Calculated properties

When TiSnS4 in P3m1, no. 156 is calculated with PBE+D3(BJ), the calculated VBM–CBM gap is 0.4 eV.

We ran LDA on a free-standing 2D crystal of HfTaSe4 (biaxial in-plane strain ε = -1%) and found that its calculated VBM–CBM gap is 0.0 eV.

We ran RPBE on ordered GaSn0.75Ge0.25 in I-42m, no. 121 (at the lattice parameters of Ga4Sn3Pb) and found that its calculated VBM–CBM gap is 0.0 eV.

We ran GW (G₀W₀@PBE) on K2PtCl6-type rubidium hexachlorotitanate and found that its calculated VBM–CBM gap is 4.8 eV.

In experiments on GaP (F-43m), the band gap is 2.26 eV (zinc blende, indirect). We ran PBE0@PBE on zinc-blende gallium phosphide in F-43m, no. 216 and found that its calculated VBM–CBM gap is 2.9 eV.

In experiments on MnO2 (P42/mnm), the band gap is 0.26 eV (powder). When beta-manganese dioxide in P42/mnm, no. 136 is calculated with r²SCAN, the calculated VBM–CBM gap is 0.4 eV.

We ran PBE+SOC on ScBN2 in Pmn21 and found that its calculated VBM–CBM gap is 0.8 eV.

We ran HSE06 on AsAl2BN4 in Pm, no. 6 and found that its calculated VBM–CBM gap is 2.2 eV.

When GaSb2 in Pa-3, no. 205 is calculated with optB88-vdW, the calculated VBM–CBM gap is 0.0 eV.

When ordered AlAs0.5Sb0.5 in P-4m2, no. 115 is calculated with PBEsol, the calculated VBM–CBM gap is 0.6 eV.

We ran B3LYP on Ca3AsSb in Pmm2 and found that its calculated VBM–CBM gap is 1.8 eV.

We ran HSE06 on CuAlTi2O6 in R3 (-3% uniaxial strain along [1-100]) and found that its calculated VBM–CBM gap is 2.1 eV.

We ran HSE06 on BiSb2Te3 in P3m1, no. 156 (remark: doubtful: the gap is so narrow that the bands may be crossed or inverted) and found that its calculated VBM–CBM gap is 0.1 eV.

We ran HSE06 on Zn2PCl in P3m1, no. 156 (biaxial ε_∥ = +1%, (0001) plane) and found that its calculated VBM–CBM gap is 0.5 eV.

When WTe2 (1T', 6-layer polytype) is measured, the band gap is 0.06 eV (quantum spin Hall monolayer on bilayer graphene/6H-SiC, scanning tunneling spectroscopy). We ran PBE0 on 2H-tungsten ditelluride and found that its calculated VBM–CBM gap is 2.1 eV.

When BaTiO3 (Pm-3m) is measured, the band gap is 3.41 eV (thermal gap from high-temperature equilibrium conductivity (above 600 C), conductivity minimum vs PO2). We ran PBEsol on cubic barium titanate in Pm-3m, no. 221 and found that its calculated VBM–CBM gap is 1.7 eV.